DFT results

Crystal  Space group  System  Theory  Remark  Average volume per atom [Å3/atom]  experiment
Nb4SiCN2  C2/m  +4.5% biaxial strain in the (001) plane  SevenNet-0 (machine-learned potential)  -  13.9  -
ordered Hf0.75Zr0.25S2  Amm2  -  GGA-PBEsol  -  19.8  -
ordered Pd2Ge0.5Si0.5  P-6m2  -  GGA-PBEsol  -  14.2  -
InScAsI  P-6m2  at a pressure of 3 GPa  vdW-DF-C09  -  27.9  -
Ru2Ni  P-3m1  -  PET-OMat-S (machine-learned potential)  -  13.0  -
Ge2BiSb3S8  C222  -  GGA-PBE  -  24.3  -
Ta2S5  C2/m  at a pressure of 2 GPa  GGA-PBEsol  -  23.6  -
Li2SiO3  Cmc21  -  GGA-PBEsol  -  9.8  volume 9.83 Å³/atom (298 K, diffraction)
ScTlS2  P63/mmc  -1% biaxial strain in the (10-10) plane  GGA-PBEsol  -  21.9  -
CoNi3  Cmmm  (001) plane strained biaxially by +2%  GGA-PBEsol  -  10.7  -
ZnGeO2  Cmc2_1  -  rev-vdW-DF2  -  11.9  -
alpha-Li3N  -  (10-10) plane strained biaxially by -3%  GGA-PBEsol  -  10.3  unstrained Li3N (P6/mmm): volume 11.36 Å³/atom (diffraction)
ScIn2GaO6  R3  -  MACE-MPA-0 (machine-learned potential)  -  12.1  -
MnCoSn2O6  R3  (0001) plane strained biaxially by +1.5%  rigid-ion Morse (force field)  not the ground state  11.7  -
rhombohedral BaTiO3  R3m  -1.5% uniaxial strain along [0001]  rigid-ion Morse (force field)  doubtful  12.7  unstrained BaTiO3 (R3m): volume 12.84 Å³/atom (diffraction)
ordered Sn0.75Si0.25O2  C2/m  (001) plane strained biaxially by -0.5%  PET-OMAD-S (machine-learned potential)  -  10.9  -